Calculated properties

MgSnS2 (magnesium tin sulfide), 2D sheet, uniaxial Δa/a0 = +4%, with a the shortest lattice vector; HSE06@PBE; calculated band gap 2.15 eV
hexagonal Ca3 S1 Se2 (space group P-6m2, #187), P-6m2 chemical order, 25% hetero-pairs; PBE; calculated band gap 1.96 eV
orthorhombic Ge1 Ni2 Si1 Ti2 (space group Pmn2_1, #31); PBE; volume 13.6 Å³/atom
wurtzite SiC, +1.5% equibiaxial strain in (10-10), other strain components zero; PBEsol (remark: without LO-TO splitting); top optical phonon 793 cm-1; vs lab value: unstrained SiC (3-layer polytype, F-43m): highest zone-centre phonon = 795 cm⁻¹ (Raman)
monoclinic TaCrP8 (tantalum chromium phosphide) (space group C2, #5), -2% equibiaxial strain in (001); PET-OMat-S (machine-learned potential); energy relative to the unstrained cell 13.92 meV/atom; mean in-plane stress, positive in tension -7.065 GPa
tetragonal ZrVN2 (zirconium vanadium nitride) (space group P4/mmm, #123); PBEsol; energy of formation -1.40 eV/atom
rhombohedral Mg3GaAlO6 (magnesium gallium aluminum oxide) (space group R3m, #160); MACE-MPA-0 (machine-learned potential) (remark: without LO-TO splitting); top optical phonon 648 cm-1
TiCrWN3 (space group P3m1), at 6 GPa; PBEsol; net moment 0.31 μB/atom
trigonal B2 Si1 Ta3 (space group P-3m1, #164), ε_[0001] = +1.6%, uniaxial; PET-OMat-S (machine-learned potential); volume 13.8 Å³/atom
orthorhombic ErGd2Pt2Al9 intermetallic (space group Immm, #71); PBE+U; lattice constant a 4.274 Å; lattice constant b 10.06 Å; lattice constant c 12.36 Å
alpha-Mg3Sb2, -1% equibiaxial strain in (11-20); PET-OMat-S (machine-learned potential) (remark: without LO-TO splitting); top optical phonon 240 cm-1
hexagonal ordered In0.5Ga0.5S (space group P-6m2, #187); PBE+D3(BJ); volume 23.7 Å³/atom
orthorhombic InS; GW (G0W0 from PBE); calculated band gap 1.55 eV; vs lab value: band gap = 2.07 eV (orthorhombic, 4.2 K)
antiperovskite Gd3AlC, -0.5% equibiaxial strain in (001); PBE; density of states within about 0.2 eV of the Fermi level 0.477 states/eV per atom; spin polarisation near the Fermi level -13.03 %; largest spin moment on one atom 6.823 μB; energy relative to the unstrained cell 0.702 meV/atom; mean in-plane stress, positive in tension -0.824 GPa
ZrO2 (space group P42/nmc), +1.5% biaxial strain in the (110) plane, other dimensions held; GLLB-SC; calculated smallest direct gap 7.175 eV; vs lab value: ZrO2 (tetragonal, P42/nmc): smallest direct gap = 5.87 eV (film, nanostructure, 5 nm layers in Al2O3 nanolaminate, Al2O3 absorption subtracted, optical transmission and reflection)
titanite-type MnSi2O5, FM spin arrangement; PBE0; calculated band gap 5.62 eV